DFT results

InTe [Fm-3m] by BEEF-vdW (remark: the same as without the splitting, since it is a metal in BEEF-vdW) → highest phonon at Γ with LO-TO splitting 68.9 cm⁻¹
alpha-NbO2 by B3LYP → formation energy -2.8 eV per atom [experimental value: formation enthalpy = -2.79 eV/atom (tetragonal, 298 K)]
B1 SrTe by BLYP → theoretical least direct gap 2.69 eV [experimental value: smallest direct gap = 3.6 eV (optical spectroscopy)]
Rb(H2SeO3)(HSeO3) [P212121] by revPBE → lattice constant a 6.342 Å, lattice constant b 6.847 Å, lattice constant c 19.246 Å [experimental value: a = 5.919, b = 6.252, c = 17.951 Å (diffraction, on the paper's own axes)]
CaI2 [P-3m1] by revTPSS (remark: it relaxed far from the starting structure) → formation energy -1.7 eV per atom [experimental value: formation enthalpy = -127.8 kcal/mol (CdI2 type, 298 K)]
Cr3B4 [Immm] by rVV10 → lattice constant a 2.943 Å, lattice constant b 2.930 Å, lattice constant c 13.040 Å [experimental value: a = 2.949, b = 2.992 Å (powder, X-ray diffraction, on the paper's own axes)]
ErPO4 [I41/amd] by MS2 (remark: without LO-TO splitting) → highest zone-center phonon frequency 1058 cm⁻¹ [experimental value: highest zone-centre phonon = 1058 cm⁻¹ (295 K, micro-Raman)]
Zn2MoO4(SeO3) [P21] by RPBE (remark: it relaxed far from the starting structure) → volume 19 Å³ per atom [experimental value: volume = 13.87 Å³/atom (293 K, diffraction)]
alpha-Mg3Bi2 [P-3m1] by vdW-DF-cx → formation energy -0.3 eV per atom [experimental value: formation enthalpy = -155 kJ/mol (La2O3 type (D5_2), 298 K)]
skutterudite CoAs3 [Im-3] by PBEsol, harmonic, on the crystal relaxed again in that (remark: without LO-TO splitting) → highest zone-center phonon frequency 326 cm⁻¹
stannite Cu2ZnGeSe4 [I-42m] by r²SCAN+rVV10 → volume 21 Å³ per atom [experimental value: volume = 21.73 Å³/atom (diffraction)]
α-BeCl2 [Ibam] by HSEsol → theoretical band gap 7.7 eV
double perovskite Ba2MgWO6 [Fm-3m] by MS2 → formation energy -2.8 eV per atom
LiCa3OsO6 [R-3c] by r²SCAN+D4 → spin moment of Os 1.31 μB [experimental value: ordered moment = 2.2 μB (for Os, neutron powder diffraction)]
KV4O10 [Cmcm] by LDA (remark: without LO-TO splitting) → highest zone-center phonon frequency 1071 cm⁻¹
rock-salt PbSe [Fm-3m] by revPBE+D3 → volume 29 Å³ per atom [experimental value: volume = 28.45 Å³/atom (120 K, diffraction)]
Th2S3 [Pnma] by rev-vdW-DF2 → net magnetic moment 0.0 μB per atom
B1 AgBr by vdW-DF-cx → isotropic shear modulus 10.0 GPa, isotropic Young's modulus 28.2 GPa, isotropic Poisson's ratio 0.405, elastic constant C11 77.7 GPa, elastic constant C12 35.7 GPa, elastic constant C13 35.7 GPa [experimental value: shear modulus = 8.8 GPa, Young's modulus = 24.7 GPa, Poisson's ratio = 0.399, C11 = 56.3 GPa (rock-salt, single crystal, 300 K), C12 = 33 GPa (single crystal, 293 K, ultrasonic)]
La2S3 [Pnma] by optB88-vdW → formation energy -2.4 eV per atom [experimental value: formation enthalpy = -1184.1 kJ/mol (rhomb, 298 K)]
CaWO4 [I41/a] by r²SCAN → electronic permittivity 3.60 [experimental value: electronic permittivity = 3.65 (scheelite, in the basal plane)]
KZn4(BO3)3 [P2/c], on the r2SCAN structure by HISS → theoretical least direct gap 5.74 eV
zircon-type HoPO4 by vdW-DF-cx → lattice constant a 6.861 Å, lattice constant c 6.002 Å [experimental value: a = 6.901, c = 6.031 Å (zircon)]
ZrCl3 [P63/mcm] by revTPSS (remark: it relaxed far from the starting structure) → volume 40 Å³ per atom [experimental value: ZrCl3 (C2/m): volume = 40.84 Å³/atom (diffraction)]
B1 KI by BEEF-vdW → longitudinal speed of sound 2.62 km/s, transverse speed of sound 1.48 km/s, Debye temperature 132 K [experimental value: longitudinal speed of sound = 2.498 km/s (rock salt, single crystal, 300 K, Hill average of single-crystal constants, ultrasonic pulse), transverse speed of sound = 1.371 km/s (NaCl structure, polycrystal, derived from elastic constants and density, VRH average), Debye temperature = 132 K (limit as T approaches 0 K)]